First-principles data

Formula	Space group	Method	Result	experimental value
NaAlTe2	I4/mcm	DFT-PBEsol	mass per unit volume 4.536 g cm⁻³; mean nearest-neighbour distance 2.832 Å; lattice parameter along the a axis 8.121 Å; unit-cell edge length c 6.776 Å; Al-site bond length averaged over the 4 nearest neighbours 2.647 Å	a = 8.31 Å
VTaNb2N4	R-3m	DFT-PBEsol	mass per unit volume 9.820 g cm⁻³; mean nearest-neighbour distance 2.138 Å; lattice parameter along the a axis 3.046 Å; unit-cell edge length c 29.92 Å; V-site bond length averaged over the 6 nearest neighbours 2.083 Å	-
S1 Sn4 Te7	P3m1	rev-vdW-DF2	mass per unit volume 6.300 g cm⁻³; mean nearest-neighbour distance 3.011 Å; lattice parameter along the a axis 4.103 Å; unit-cell edge length c 25.31 Å; Sn-site bond length averaged over the 6 nearest neighbours 3.073 Å	-
K1 Nb2 O6 Y1	P4/mmm	DFT-r2SCAN	mass per unit volume 5.310 g cm⁻³; mean nearest-neighbour distance 2.149 Å; lattice parameter along the a axis 4.021 Å; unit-cell edge length c 7.926 Å; Nb-site bond length averaged over the 6 nearest neighbours 2.008 Å	-